Simulation summary

Formula & Space group & Case & Method & Remark & Result & measured \\
\hline
ordered Mg$_{0.5}$Zn$_{0.25}$Cd$_{0.25}$Te & Pm, #6 & ε$_{biax}$ = +2.4% in the (001) plane, all other strains zero & r²SCAN & - & calculated smallest direct gap 1.824 eV & - \\
trirutile MgBi$_2$O$_6$ & - & -1% biaxial strain parallel to (001) & PBEsol & - & volume 12.7 Å³ per atom & - \\
SrSnS$_2$ & R$\bar{3}$m, #166 & - & DD-r2SCANH & - & calculated band gap 2.13 eV & - \\
Ca3CuAg2 & P4/mmm & - & PET-MAD-S 1.6 (machine-learned potential) & - & volume 23.9 Å³ per atom & - \\
ordered ZrS$_{1.5}$Se$_{0.5}$ & P3m1, #156 & - & GFN1-xTB (tight binding) & doubtful: it relaxed to a cell whose proportions differ from the given one's by over 8%; without LO-TO splitting & highest zone-center phonon 331 cm⁻¹ & - \\
KAuTe$_2$ & P4/mbm, #127 & - & PBEsol & doubtful & mean electronic relative permittivity 11.06; mean lattice thermal conductivity at 300 K 1.163 W/(m K); lattice thermal conductivity across the c axis at 300 K 0.364 W/(m K); lattice thermal conductivity along the c axis at 300 K 2.760 W/(m K); mean lattice thermal conductivity at 300 K with a single isotope of each element 1.167 W/(m K); long-wavelength refractive index (mean over directions) 3.325 & - \\
ordered Sc$_{0.25}$In$_{0.5}$Al$_{0.25}$N & Cmmm, #65 & -2% uniaxial deformation along [001] & optB88-vdW & - & calculated band gap 1.02 eV & - \\
Al$_2$PSbO$_8$ & Cmmm, #65 & - & r²SCAN & - & calculated band gap 2.85 eV & - \\
AsSe4SF & P1 & - & HSE06+D3(BJ) & - & bulk modulus 15 GPa & - \\
zinc-blende GaP & F-43m & - & LDA & - & volume 20.1 Å³ per atom & volume 20.24 Å³/atom (diffraction) \\
ordered Sc$_{0.5}$In$_{0.25}$Al$_{0.25}$N & R3m, #160 & - & r²SCAN & - & formation energy -1.35 eV per atom & - \\
hexagonal FeGe & P6/mmm, #191 & - & WC & - & density of states within about 0.2 eV of the Fermi level 0.850 states/eV per atom; spin polarisation near the Fermi level -34.93 %; largest spin moment on one atom 1.522 μB & ordered moment 1.67 μB (hexagonal, for Fe, 4.2 K) \\
VTaNb & P3m1, #156 & - & TASK & - & density of states within about 0.2 eV of the Fermi level 1.347 states/eV per atom; mean Fermi velocity 3.310 10⁵ m/s & - \\
ordered Au$_2$AgZn$_{0.5}$Cd$_{0.5}$ & I4/mmm, #139 & +3% uniaxial deformation along [110] & LDA (VWN) & - & density of states within about 0.2 eV of the Fermi level 0.298 states/eV per atom & - \\
K$_2$Na$_2$SiCN$_4$ & Cm, #8 & - & PBEsol & - & volume 17.5 Å³ per atom & - \\
ZrHf$_2$CN$_2$ & Imm2, #44 & - & PET-OMat-S (machine-learned potential) & - & shear modulus (Hill average) 153.3 GPa; Young's modulus (Hill average) 378.8 GPa; Poisson's ratio (Hill average) 0.235; longitudinal speed of sound in a polycrystal 6.307 km/s; transverse speed of sound in a polycrystal 3.710 km/s; elastic Debye temperature 532.8 K & - \\
LuAuSi & P6$_3$mc, #186 & - & PBEsol & - & lowest optical phonon at the zone centre (negative if imaginary) 78.07 cm⁻¹ & - \\
HfNbSi$_2$C$_4$ & P3m1, #156 & ε$_{biax}$ = -2.25% in the (0001) plane, all other strains zero & PBEsol & - & density of states within about 0.2 eV of the Fermi level 0.384 states/eV per atom; energy relative to the unstrained cell 17.65 meV/atom; mean in-plane stress, positive in tension -10.51 GPa & - \\
AuGaO2 & R-3m & - & r2SCAN+rVV10 & - & volume 11.9 Å³ per atom & - \\
In$_4$N$_2$AsSb & Pmm2, #25 & - & r²SCAN & - & lowest optical phonon at the zone centre (negative if imaginary) 46.09 cm⁻¹ & - \\
wurtzite AlP & - & under 1.5 GPa pressure & HSE06 & - & calculated smallest direct gap 3.302 eV & AlP (F-43m) at ambient pressure: smallest direct gap 3.6 eV (298 K, at zone centre) \\
hexagonal La$_2$O$_3$ & P$\bar{3}$m1, #164 & +2.4% shear deformation between [0001] and [11$\bar{2}$0] & HSE06 & - & calculated smallest direct gap 5.402 eV & La2O3 (C-form, Ia-3): optical gap 5.6 eV (film, onset of strong absorption, UV absorption edge) \\
HfAs & R3m, #160 & - & OFR2 & - & density of states within about 0.2 eV of the Fermi level 0.214 states/eV per atom & - \\
BeAg2I2Br2 & Fmm2, #42 & - & rSCAN & doubtful: it includes the strain energy of another functional's geometry & formation energy -0.71 eV per atom & - \\
ZnPdCuSn & I$\bar{4}$m2, #119 & - & MACE-MPA-0 (machine-learned potential) & - & elastic constant C44 23.68 GPa; Poisson's ratio (Hill average) 0.399; longitudinal speed of sound in a polycrystal 3.796 km/s; transverse speed of sound in a polycrystal 1.559 km/s; elastic Debye temperature 209.4 K & - \\
IrAgTe$_4$ & P2/m, #10 & under 1 GPa pressure & PBEsol & - & calculated band gap 0.00 eV & - \\
YLuZrP$_3$ & Cmcm, #63 & - & PET-OMat-S (machine-learned potential) & - & bulk modulus 98 GPa & - \\
Mg$_4$Nb$_2$O$_9$ & P6$_3$/m, #176 & - & r2SCAN+D3(BJ) & without LO-TO splitting & highest zone-center phonon 835 cm⁻¹ & - \\
RbMg4P2As & P4/mmm & +3.6% uniaxial strain along [100] & r²SCAN & - & energy relative to the unstrained cell 8.686 meV/atom; uniaxial stress, positive in tension 3.046 GPa & - \\
Sr$_2$Cr$_3$As$_2$O$_2$ & I$\bar{4}$m2, #119 & - & HSE06 & - & calculated band gap 0.00 eV & - \\
CaPdAgZn & R3m, #160 & - & PET-MAD-S 1.6 (machine-learned potential) & - & shear modulus (Hill average) 25.38 GPa; Young's modulus (Hill average) 65.64 GPa; elastic constant C11 116.8 GPa; elastic constant C12 53.18 GPa; elastic constant C13 26.14 GPa; elastic constant C33 64.14 GPa & - \\
ordered Cd$_{0.5}$Zn$_{0.5}$Sn$_{0.5}$Ge$_{0.5}$S$_2$ & Pm, #6 & - & r²SCAN & doubtful & static dielectric constant 17.8 & - \\